Computed values

[DFT-r2SCAN] Sr2GeSe3 (space group P-3m1, #164): mean atomic volume = 28.2 Å^3/atom
[DFT-PBEsol] SnPbSi2O8 (space group C2/m, #12): mean atomic volume = 10.3 Å^3/atom
[AM05] YIrCoSi2 (space group I-4m2, #119): mean atomic volume = 15.2 Å^3/atom
[DFT-PBEsol] LaPtIn3 (space group I4mm, #107), (001)-plane biaxial strain: -1%: mean atomic volume = 24.0 Å^3/atom
[N12] CaLuZn4 (space group F-43m, #216): mean atomic volume = 18.7 Å^3/atom
[DFT (LDA)] Mg4CuGa (space group I422, #97), (100)-plane biaxial strain: -1.5%: mean atomic volume = 17.8 Å^3/atom
[DFT (LDA)] NaLi3Se2 (space group P-4m2, #115): mean atomic volume = 19.0 Å^3/atom
[BLYP+D3(BJ)] SrGe4O9 (space group C2, #5): mean atomic volume = 13.1 Å^3/atom; vs experiment: SrGe4O9 (P321): volume 12.60 Å³/atom (293 K, diffraction)
[DFT (LDA)] LaAgCdSb2 (space group P3m1), at 4 GPa: mean atomic volume = 25.6 Å^3/atom
[SG4] Ta3Pt4Cu (space group Pmmm, #47): mean atomic volume = 15.3 Å^3/atom
[SevenNet-l3i5 (machine-learned potential)] K2PI5 (space group I4mm, #107): mean atomic volume = 44.1 Å^3/atom
[DFT-PBEsol] Ta3Mo5 (space group Amm2): mean atomic volume = 16.1 Å^3/atom